Simulation summary

We ran PET-OMat-S (machine-learned potential) on Cr3V3Ge2 (R32) (under biaxial strain of +0.8% in the (0001) plane) and found that its volume is 12.8 Å³/atom.
We ran r2SCAN on CrNb3Zr2N6 (P3m1) (AFM, alternating (0001) planes) and found that its volume is 10.9 Å³/atom.
When Ti3Rh6MnFe2 (C2/m) is calculated with PBEsol (remark: not the ground state), the volume is 13.4 Å³/atom.
We ran r2SCAN on PbHgCu2S3Se (Cm) and found that its volume is 23.0 Å³/atom.
We ran HSE06 on Hf2Sc3N4 (R-3m) and found that its volume is 12.9 Å³/atom.
When PdPtNi6 (Cm) is calculated with r2SCAN, the volume is 11.8 Å³/atom.
We ran MACE-MPA-0 (machine-learned potential) on strontium zinc tungstate (I4/m) and found that its volume is 13.1 Å³/atom. Experimentally, Sr2ZnWO6 (Fm-3m) has a volume of 12.59 Å³/atom (diffraction).
We ran PET-OMat-S (machine-learned potential) on Ni3Ca2As (R-3m) and found that its volume is 16.1 Å³/atom.
When ordered Cd0.75Hg0.25Se0.25S0.75 (Imm2) is calculated with r2SCAN, the volume is 26.5 Å³/atom.
When Ag3CoSr4 (R-3m) is calculated with r²SCAN+rVV10 (remark: not the ground state), the volume is 28.4 Å³/atom.
When C6H12Se2 (P-1) (0.5 GPa) is calculated with r²SCAN+D3(BJ)-ATM, the volume is 9.9 Å³/atom.
When Ir3Se2Te4 (C2/m) (uniaxial strain ε = +0.75% along [100]) is calculated with r2SCAN, the volume is 22.7 Å³/atom.
When Ag2CdGeTe3S (Cm) (Cm order with 67% unlike pairs) is calculated with HSE06, the volume is 29.8 Å³/atom.
We ran r2SCAN on PbGa2CdAs4 (I-42m) and found that its volume is 26.2 Å³/atom.
When NbPt3 (Pm-3m) is calculated with HSE06, the volume is 15.5 Å³/atom. In the lab, NbPt3 (P21/m) shows a volume of 15.35 Å³/atom (diffraction).
When barium carbonate (R32) is calculated with vdW-DF-cx, the volume is 16.9 Å³/atom. When BaCO3 (Pnma) is measured, the volume is 15.22 Å³/atom (diffraction).
When Cd4Cu3 (I4/mmm) is calculated with r2SCAN, the volume is 16.6 Å³/atom.
When Si2HCl5 (P21/c) (at 1 GPa) is calculated with r²SCAN+D3(BJ), the volume is 23.7 Å³/atom.
We ran HSE06 on Ni2LaMgP2 (P-3m1) and found that its volume is 15.8 Å³/atom.
We ran r2SCAN on Pd7Sb (Fm-3m) and found that its volume is 15.6 Å³/atom.
When PbCsCO3F (P-6m2) is calculated with WC, the volume is 17.6 Å³/atom. In experiments on it, the volume is 18.35 Å³/atom (293 K, diffraction).
We ran PET-OMat-S (machine-learned potential) on InRh (C2/m) and found that its volume is 17.4 Å³/atom. Measurements on InRh (Pm-3m) find a volume of 16.32 Å³/atom (diffraction).
We ran rVV10 on C4H6Se4 (P21/c) and found that its volume is 13.2 Å³/atom.
We ran r2SCAN on Si13C (Imm2) (at 20 GPa) and found that its volume is 16.0 Å³/atom.